At the GGA-PBE level, Cd$_{2}$ZnTe$_{3}$ [I-4m2] (-3% equibiaxial strain in (001), other strain components zero) shows a ⟨σ$_{∥}$⟩ (tension positive) of -2.863 GPa. According to GGA-PBE, CuInIr4O8 [F-43m] (+2.4% uniaxial strain along [110], other dimensions held) has an average nearest-neighbor distance of 2.106 Å, a shortest Ir–neighbor distance in the first coordination shell of 2.083 Å and a d$_{max}$ from Ir to its first coordination shell of 2.106 Å. At the GGA-PBEsol level, zinc monosulfide [P6$_{3}$mc] (under biaxial strain of -1.6% in the (0001) plane) shows an average volume per atom of 19 Å³ per atom. Measurements on unstrained ZnS (16-layer polytype, P63mc) find a volume of 19.78 Å³/atom (diffraction). At the PET-OMat-S (machine-learned potential) level, TaSi$_{5}$C$_{5}$Sn [P3] shows a formation energy from the elements of 0.4 eV per atom. According to LDA+SOC, ThLa [Pm-3m] (on the lattice of ThDy) has a mean density of states in a window of roughly ±0.2 eV centred on E$_{F}$ of 1.964 states/eV per atom and a ⟨v$_{F}$⟩ of 3.492 10⁵ m/s. According to GGA-PBE, Fe$_{4}$CoPt$_{3}$ [I4/mmm] has a unit-cell parameter a of 3.811 Å, a lattice constant c of 14.73 Å, a mass per unit volume of 13.46 g/cm³, an average nearest-neighbor distance of 2.629 Å, a shortest Co–neighbor distance in the first coordination shell of 2.607 Å and a d$_{max}$ from Co to its first coordination shell of 2.695 Å. According to PET-OMAD-S (machine-learned potential), Ge9Si [R3m] (-1.2% biaxial strain in the (0001) plane) has an average volume per atom of 22 Å³ per atom. According to GGA-PBEsol, Ti$_{9}$Nb [P-6m2] (ε_[0001] = -1.5%, uniaxial) has an average volume per atom of 17 Å³ per atom. At the r²SCAN level, K4Mn3O6 [P-1] shows a computed k-mesh bandgap (can be wider than the actual bandgap, values under 0.1 eV given as 0) of 0.25 eV. According to GGA-PBEsol, orthorhombic MgGeN2 [Pna21] (-0.75% uniaxial strain along [001]) has a strain-induced change in total energy of 0.510 meV per atom and a tension-positive uniaxial stress of -1.715 GPa. According to LDA, hcp yttrium (ε_[11-20] = +1.5%, uniaxial) has a mean density of states in a window of roughly ±0.2 eV centred on E$_{F}$ of 1.887 states/eV per atom, a ⟨v$_{F}$⟩ of 2.653 10⁵ m/s, a strain-induced change in total energy of 1.329 meV per atom and a tension-positive uniaxial stress of 0.958 GPa. At the vdW-DF-C09 level, Ba$_{3}$AsSb [Pm-3m] shows an average volume per atom of 45 Å³ per atom. At the GGA-PBEsol level, Sc2CdSe4 [Fd-3m] shows an average volume per atom of 25 Å³ per atom. According to Tersoff (force field), 33R-carborundum (ε_[0001] = -0.8%, uniaxial) has a strain-induced change in total energy of 1.135 meV per atom and a tension-positive uniaxial stress of -4.527 GPa. According to MACE-MPA-0 (machine-learned potential), LaYSc2O6 [P-3m1] (-1.5% biaxial strain in the (0001) plane, other dimensions held) has a strain-induced change in total energy of 6.856 meV per atom and a ⟨σ$_{∥}$⟩ (tension positive) of -5.163 GPa. At the PET-OMat-S (machine-learned potential) level, SnGe$_{3}$Si$_{2}$N$_{8}$ [Imm2] shows a formation energy from the elements of -0.3 eV per atom. At the GGA-PBE level, columbium carbide [F-43m] (ε_[111] = +0.75%, uniaxial) shows a mean density of states in a window of roughly ±0.2 eV centred on E$_{F}$ of 0.499 states/eV per atom, a ⟨v$_{F}$⟩ of 5.324 10⁵ m/s, a strain-induced change in total energy of 0.382 meV per atom and a tension-positive uniaxial stress of 1.516 GPa. According to GGA-PBE, an atomically thin sheet of BiScSTe$_{2}$ has a computed E$_{g}$ (direct) of 1.648 eV. At the GW (G0W0@PBEsol) level, GaBP2 [P3m1] (+0.5% biaxial strain in the (0001) plane) shows a computed E$_{g}$ (direct) of 1.682 eV. According to GGA-PBE, Li2SrHfGe2 [P-62m] has a formation energy from the elements of -0.5 eV per atom. According to revTPSS, Sn$_{3}$CdO$_{4}$ [P4mm] has a mean density of states in a window of roughly ±0.2 eV centred on E$_{F}$ of 0.071 states/eV per atom. According to r²SCAN, YAl$_{2}$N$_{3}$ [P2$_{1}$/m] (lattice parameters set to YSc$_{2}$N$_{3}$ values) has an average nearest-neighbor distance of 1.934 Å and an average Al-site bond length (6 nearest neighbors) of 2.195 Å. According to GGA-PBEsol, Ni$_{5}$CoSn$_{2}$ [Amm2] (under 5 GPa pressure) has a mean density of states in a window of roughly ±0.2 eV centred on E$_{F}$ of 0.820 states/eV per atom, a spin polarization around the Fermi energy of -29.80 % and a largest atomic spin magnetic moment of 0.592 Bohr magnetons. According to GGA-PBEsol, BaMg$_{3}$Al$_{2}$Nb$_{2}$O$_{12}$ [I4mm] has a formation energy from the elements of -2.7 eV per atom. According to r²SCAN+D3(BJ), PtPdTe$_{2}$S$_{2}$ [Pm] (under biaxial strain of +0.8% in the (001) plane) has a mean density of states in a window of roughly ±0.2 eV centred on E$_{F}$ of 0.322 states/eV per atom, a strain-induced change in total energy of 8.031 meV per atom and a ⟨σ$_{∥}$⟩ (tension positive) of 0.844 GPa. At the HSE03 level, Ca2FeTaO6 [P4/mmm] shows a total magnetic moment per atom of 0.5 μB/atom. At the GFN1-xTB (tight binding) level, an atomically thin sheet of platinum(IV) selenide (biaxial in-plane strain ε = -2%) (remark: without LO-TO splitting) shows a highest phonon wavenumber at q = 0 (without LO–TO splitting) of 223 cm-1. According to GGA-PBE, HfCrCSi [R3m] (at 6 GPa) has a mean density of states in a window of roughly ±0.2 eV centred on E$_{F}$ of 0.529 states/eV per atom and a ⟨v$_{F}$⟩ of 2.367 10⁵ m/s. According to GGA-PBE, dimolybdenum nitride [R-3m] has an average volume per atom of 12 Å³ per atom. Experimentally, Mo2N (I41/amd) has a volume of 11.76 Å³/atom (diffraction). At the r²SCAN level, Al2PAs [R3m] shows an electron band mass of 0.32 m_0. According to PBE+D3(BJ), TeSe$_{11}$ [C2] (under biaxial strain of +1.2% in the (001) plane) has a unit-cell parameter a of 14.32 Å, a b-axis lattice constant of 8.238 Å, a lattice constant c of 5.171 Å, a mass per unit volume of 5.425 g/cm³, an average nearest-neighbor distance of 2.458 Å and a shortest Se–neighbor distance in the first coordination shell of 2.432 Å. According to r²SCAN+rVV10, PbSiCSn [R3m] has a mean density of states in a window of roughly ±0.2 eV centred on E$_{F}$ of 0.286 states/eV per atom.